Calculated properties

- CuAl₆ (C2/m), P = 10 GPa: SCAN+rVV10 theoretical band gap 0.00 eV
- Ta₅Mn₄Ni (P4/mmm), P = 4 GPa: r2SCAN meta-GGA theoretical band gap 0.00 eV
- wurtzite aluminum phosphide (P6₃mc), (0001)-plane biaxial strain: -2.25%: GLLB-SC theoretical band gap 3.18 eV [experiment: unstrained AlP (F-43m): band gap = 2.43 eV]
- VTaCSe₂ (P3m1): r2SCAN+D3(BJ) theoretical band gap 0.00 eV
- LaIrAl (P-62m): HSE06 hybrid DFT theoretical band gap 0.00 eV
- KAgCdS2 (P2/c): HSE06 hybrid DFT theoretical band gap 2.90 eV [experiment: KAgCdS2 (alloy, P-3m1): band gap = 1.92 eV (diffuse reflectance)]
- Ba₂Ni₃O₅ (Cmmm): GGA-PBEsol theoretical band gap 0.00 eV
- chalcopyrite silver indium telluride: SCAN theoretical band gap 0.32 eV [experiment: band gap = 0.96 eV]
- ceria (CeO2) (Fm-3m): r2SCAN meta-GGA theoretical band gap 2.20 eV [experiment: band gap = 3.2 eV (fluorite, single crystal, UV-visible absorption)]
- SiF4 (C2/c), +2% biaxial strain in the (001) plane, other dimensions held: DD-r2SCANH theoretical band gap 15.54 eV
- WCo₇ (Fm-3m), (001)-plane biaxial strain: +2%: PBEsol+DMFT theoretical band gap 0.00 eV
- PdGeS₂Se (C2/m), (010)-plane biaxial strain: +1.5%: HLE17 theoretical band gap 1.43 eV
- Au₈Sn₃ (C2/m): DFT-LDA theoretical band gap 0.00 eV
- Mn₂NiPdAl₄ (Pmmm), (001)-plane biaxial strain: +4.5%: GGA-PBEsol theoretical band gap 0.00 eV
- CdMg2ZnTe4 (Pmm2): HSE06 hybrid DFT theoretical band gap 2.36 eV
- RbCN (Pmmn): DD-r2SCANH theoretical band gap 9.95 eV